Computed values

Q: What does r2SCAN+SOC give for hcp Ni [P6$_{3}$/mmc, hexagonal] (sheared by +2.25% between the [0001] and [1-100] axes)?
A: The theoretical VBM–CBM gap is 0.00 eV.
When unstrained Ni (Fm-3m) is measured, the band gap is 0 eV (a metal, no gap).

Task: estimate the DFT-LDA result for Ag$_{8}$Si [I4/mmm, tetragonal].
Answer: theoretical VBM–CBM gap 0.00 eV

Q: What does AM05 give for Sc3GeN2 [P63/mmc] (at 1.5 GPa)?
A: The theoretical VBM–CBM gap is 0.00 eV.

Task: estimate the HSE06+D3(BJ) result for C16H11ClO [P1] (+1.5% uniaxial strain along [010]).
Answer: theoretical VBM–CBM gap 3.08 eV

Q: What does r2SCAN+D3(BJ) give for C$_{6}$H$_{16}$ClIN$_{2}$Zn [C2/c, monoclinic] (pressure: 1 GPa)?
A: The theoretical VBM–CBM gap is 5.22 eV.

Q: What does PBEsol+DMFT give for V$_{5}$Ge$_{3}$ [P6$_{3}$/mcm, hexagonal] (+1.5% equibiaxial strain in (0001))?
A: The theoretical VBM–CBM gap is 0.00 eV.
When unstrained V5Ge3 (I4/mcm) is measured, the band gap is 0 eV (metallic, no gap).

Task: estimate the DFT (PBEsol) result for Au4CoSn2S7 [C2] (remark: not the ground state).
Answer: theoretical VBM–CBM gap 0.23 eV

Task: estimate the HSE12s result for Cu$_{2}$BeGeS$_{4}$ [I-4, tetragonal] (-1% equibiaxial strain in (001)).
Answer: theoretical VBM–CBM gap 2.64 eV

Task: estimate the WC result for TiIr [P4/mmm] (-1.6% uniaxial strain along [001]).
Answer: theoretical VBM–CBM gap 0.00 eV
When unstrained TiIr (phase not stated) is measured, the band gap is 0 eV (a metal, no gap).

Task: estimate the hybrid DFT (HSE06) result for Cr$_{2}$MnSiSe$_{6}$ [R3, rhombohedral] (-1% equibiaxial strain in (0001)).
Answer: theoretical VBM–CBM gap 0.72 eV

Task: estimate the hybrid DFT (HSE06) result for PbLi$_{2}$GeS$_{3}$Se [Cm, monoclinic] (Cm-type order, 50% pairs of dissimilar atoms).
Answer: theoretical VBM–CBM gap 2.79 eV

Q: What does MS-PBEl give for Pb$_{3}$CdSe$_{4}$ [I-42m, tetragonal]?
A: The theoretical VBM–CBM gap is 1.11 eV.

Q: What does HSE06+D3(BJ) give for Ta$_{2}$Sn$_{2}$PtS$_{10}$ [P-3m1, trigonal] (at the lattice parameters of PtSn$_{2}$V$_{2}$S$_{10}$)?
A: The theoretical VBM–CBM gap is 0.00 eV.

Q: What does vdW-DF3-opt1 give for Mg$_{2}$HgS$_{2}$Te [P3m1, trigonal] (uniaxially strained by +1% along [0001], zero transverse strain)?
A: The theoretical VBM–CBM gap is 0.00 eV.

Q: What does hybrid DFT (HSE06) give for In$_{3}$Rh [Cmcm, orthorhombic]?
A: The theoretical VBM–CBM gap is 0.00 eV.

Q: What does r2SCAN+SOC give for Sn6SiGe3 [Imm2] (at 0.5 GPa)?
A: The theoretical VBM–CBM gap is 0.00 eV.

Task: estimate the HSEsol result for C$_{6}$H$_{3}$Cl$_{3}$ [C2/c, monoclinic].
Answer: theoretical VBM–CBM gap 4.79 eV

Q: What does HSE12s give for VSiC$_{2}$ [P3m1, trigonal] (-0.5% uniaxial strain parallel to [11-20])?
A: The theoretical VBM–CBM gap is 0.00 eV.

Q: What does DFT-LDA give for BiSc [R-3m, rhombohedral] (at the lattice parameters of AmBi)?
A: The theoretical VBM–CBM gap is 0.00 eV.

Q: What does HSEsol give for C$_{10}$H$_{8}$Cl$_{2}$CuI$_{2}$N$_{2}$ [P-1, triclinic] (+1.5% uniaxial strain parallel to [100])?
A: The theoretical VBM–CBM gap is 2.88 eV.

Task: estimate the HSE03+SOC result for Pd$_{2}$La$_{3}$Ge$_{2}$ [Immm, orthorhombic].
Answer: theoretical VBM–CBM gap 0.00 eV

Q: What does mBJ give for Ti$_{3}$Sr$_{2}$BaO$_{9}$ [P-3m1, trigonal] (under biaxial strain of +2.4% in the (0001) plane, other dimensions fixed)?
A: The theoretical VBM–CBM gap is 2.57 eV.

Q: What does hybrid DFT (HSE06) give for Li2ZnBr2I2 [P1] (-1% uniaxial strain along [010])?
A: The theoretical VBM–CBM gap is 4.54 eV.

Task: estimate the DFT (r2SCAN) result for AlBiLa$_{2}$O$_{6}$ [I4/m, tetragonal].
Answer: theoretical VBM–CBM gap 2.06 eV

Task: estimate the GW (G0W0@r2SCAN) result for Sr2CuO2I [R-3m].
Answer: theoretical VBM–CBM gap 3.69 eV

Task: estimate the MGGAC result for As2S3 [P-1] (-1% biaxial strain in the (001) plane).
Answer: theoretical VBM–CBM gap 2.65 eV
In the lab, unstrained As2S3 (monoclinic alpha (orpiment), P21/c) shows a band gap of 2.7 eV (optical absorption).

Task: estimate the HSE06+D3 result for CdN$_{3}$ [P2$_{1}$/c, monoclinic].
Answer: theoretical VBM–CBM gap 2.32 eV

Task: estimate the hybrid DFT (HSE06) result for Ca$_{4}$H$_{6}$BrCl [C2/m, monoclinic].
Answer: theoretical VBM–CBM gap 2.63 eV

Task: estimate the hybrid DFT (HSE06) result for Hg$_{4}$KRbCs$_{6}$P$_{4}$ [Cm, monoclinic] (at the lattice parameters of Cs$_{6}$RbKAu$_{4}$P$_{4}$).
Answer: theoretical VBM–CBM gap 0.00 eV

Q: What does hybrid DFT (HSE06) give for Al$_{5}$FeRe$_{4}$ [P4/mmm, tetragonal]?
A: The theoretical VBM–CBM gap is 0.00 eV.

Task: estimate the r2SCAN+rVV10 result for In$_{8}$Se$_{3}$ [R-3m, rhombohedral].
Answer: theoretical VBM–CBM gap 0.00 eV

Task: estimate the DFT (PBEsol) result for AlIn$_{2}$As$_{3}$ [I4/mmm, tetragonal] (at the lattice parameters of In$_{2}$GaAs$_{3}$).
Answer: theoretical VBM–CBM gap 0.00 eV